Calculated properties

[DFT-r2SCAN] Mg2Rh12As7 [No. 174]: resistivity times mean free path along worst axis = 48.8 ×10⁻¹⁶ Ω m²
[DFT-r2SCAN] CaIr2GaAs [No. 129]: nearest neighbours (Ir–As) = 2.42 Å, nearest neighbours (Ir–Ga) = 2.53 Å, nearest neighbours (Ca–Ir) = 3.11 Å
[DFT-r2SCAN] Na2SrPaF8 [No. 119]: mean Bader basin volume (Na) = 8.5 Å³, mean Bader basin volume (Sr) = 15.9 Å³, mean Bader basin volume (Pa) = 16.6 Å³, mean Bader basin volume (F) = 15.5 Å³
[DFT-r2SCAN] CuSc2NpO8 [C2/m] (remark: Its Cu is formally divalent, but has no moment here. Opposed spins weren't tried, and may lie lower and have a far wider gap, so this state and its values may be false): distance to the next valence band = 0.35 eV
[DFT-HSE06] CsTl3Br4 [No. 65]: calculated band gap = 3.30 eV
[DFT-r2SCAN] La4Al3O10 [No. 139]: mean Bader basin volume (La) = 17.7 Å³, mean Bader basin volume (Al) = 3.1 Å³, mean Bader basin volume (O) = 11.8 Å³
[DFT-r2SCAN] Ba3SrCa4 [Pmn21]: electrons per atom (filled shells, Ba 5p) = 6.0, band centre from the Fermi level (filled shells, Ba 5p) = -14.51 eV
[DFT-HSE06] Ba2AlSbS5 [No. 62]: calculated band gap = 3.30 eV [measured: band gap = 2.57 eV (powder, 295 K, diffuse reflectance)]
[DFT-r2SCAN] Sc2Ir3Ga [No. 194]: permittivity at 633 nm (ε1) = 0.35, permittivity at 633 nm (ε2) = 19
[DFT-r2SCAN] La2Rh3IrGe4 [No. 115]: plasma frequency = 4.00 eV, rms Fermi velocity = 5.36 ×10⁵ m/s, resistivity times mean free path = 17.8 ×10⁻¹⁶ Ω m², lowest plasma frequency = 3.13 eV, highest plasma frequency = 5.33 eV, resistivity times mean free path along best axis = 11.0 ×10⁻¹⁶ Ω m²
[r2SCAN+rVV10 shifted to the HSE06 gap] C24H10Br2F8N4 [P-1]: refractive index at long wavelengths = 1.95, electronic permittivity = 3.81, refractive index at 589 nm = 2.13, birefringence at long wavelengths = 0.921, birefringence at 589 nm = 1.278, onset of direct absorption at 1 per μm = 2.97 eV
[DFT-r2SCAN] BaCo2In3 [No. 63]: mean Bader basin volume (Ba) = 28.3 Å³, mean Bader basin volume (Co) = 17.1 Å³, mean Bader basin volume (In) = 24.8 Å³